First-principles data

## tetragonal KV2F6 [P4/mmm]
r²SCAN results
calculated band-gap energy: 0.00 eV

## trigonal potassium lutetium double molybdate [P-3m1]
r²SCAN results
calculated band-gap energy: 4.48 eV

## KIF6 [R3]
G0W0 with spin-orbit coupling results
calculated band-gap energy: 7.93 eV

## Cs2TeF6 [Fm-3m]
GW (G0W0@r2SCAN) results
calculated band-gap energy: 7.45 eV

## high-temperature LaIr2Si2
GGA-PBE results
calculated band-gap energy: 0.00 eV
expt.: band gap 0 eV (a metal, no gap)

## hexagonal AuInO2 [P63/mmc]
r²SCAN results
calculated band-gap energy: 0.27 eV

## orthorhombic Sr4Co2Fe2O11 [Pmm2]
r²SCAN results
calculated band-gap energy: 0.47 eV

## Cs3Rb3SeS2 [P-62m]
HSE results
calculated band-gap energy: 2.88 eV

## tetragonal SrTiN2 [I-42d]
r2SCANh results
calculated band-gap energy: 3.59 eV
expt.: SrTiN2 (P4/nmm): band gap 1.63 eV (polycrystal, optical absorption edge)

## orthorhombic Ti2Si3O10 [Fdd2]
GW (G0W0@r2SCAN) results
calculated band-gap energy: 6.19 eV

## tetragonal AcCuSn [P42mc]
r²SCAN results
calculated band-gap energy: 0.00 eV

## BiCdO2Cl [Cmcm]
HSE results
calculated band-gap energy: 3.00 eV

## orthorhombic LaMgBeH7 [P212121]
HSE results
calculated band-gap energy: 3.66 eV

## monoclinic LiB2O3F [P21]
GGA-PBE results
calculated band-gap energy: 7.22 eV

## rhombohedral Ag2Lu2MgTe5 [R3m]
HSE results
calculated band-gap energy: 1.64 eV

## trigonal Bi2Ge2TeSe4 [P-3m1]
HSE06+D3 results
calculated band-gap energy: 0.82 eV

## trigonal In2ZrF6 [P-3m1]
r²SCAN results
calculated band-gap energy: 1.33 eV

## triclinic Ag3Au3Sb2S6 [P1]
HSE results
calculated band-gap energy: 1.61 eV

## monoclinic KLiPtTe2 [P21/m]
HSE results
calculated band-gap energy: 1.30 eV

## monoclinic ThC7 [C2/m], no spin
r2SCAN+rVV10 results
calculated band-gap energy: 0.00 eV

## vacancy-ordered double perovskite cesium hexaiodotellurate(IV)
DD-RSH-CAM with spin-orbit coupling results
calculated band-gap energy: 2.12 eV
expt.: band gap 1.5 eV (powder, 300 K, UV-vis absorption)

## trigonal NaYbLuF6 [P3]
HSE results
calculated band-gap energy: 2.71 eV

## hexagonal Mn2WO6 [P6322]
r2SCAN+rVV10 results
calculated band-gap energy: 1.27 eV

## monoclinic AgVP2S6 [P2/c]
r²SCAN results
calculated band-gap energy: 0.56 eV

## monoclinic Rb(HF)F·H2O [P21]
DD-r2SCANH with spin-orbit coupling results
calculated band-gap energy: 11.22 eV

## trigonal Ca6La2O9 [P-31m]
HSE results
calculated band-gap energy: 5.15 eV

## monoclinic Li2Co2(PO4)(P2O7) [Cm]
r2SCAN+U results
calculated band-gap energy: 0.31 eV

## triclinic NaRuIF5 [P-1]
r2SCAN+rVV10 results
calculated band-gap energy: 0.86 eV

## orthorhombic GdScS3 [Pnma]
GGA-PBE results
calculated band-gap energy: 1.24 eV
expt.: band gap 2.1 eV (optical band gap)

## Ba2AgIO6 [Fm-3m]
r²SCAN results
calculated band-gap energy: 0.74 eV

## rhombohedral LaIr5PbB2 [R-3m], no spin
r²SCAN results
calculated band-gap energy: 0.00 eV

## trigonal tin(II) selenide [P-3m1]
vdW-DF-cx results
calculated band-gap energy: 0.00 eV
expt.: SnSe (orthorhombic (GeS-type, Pnma)): band gap 0.89 eV (single crystal, 300 K, optical absorption)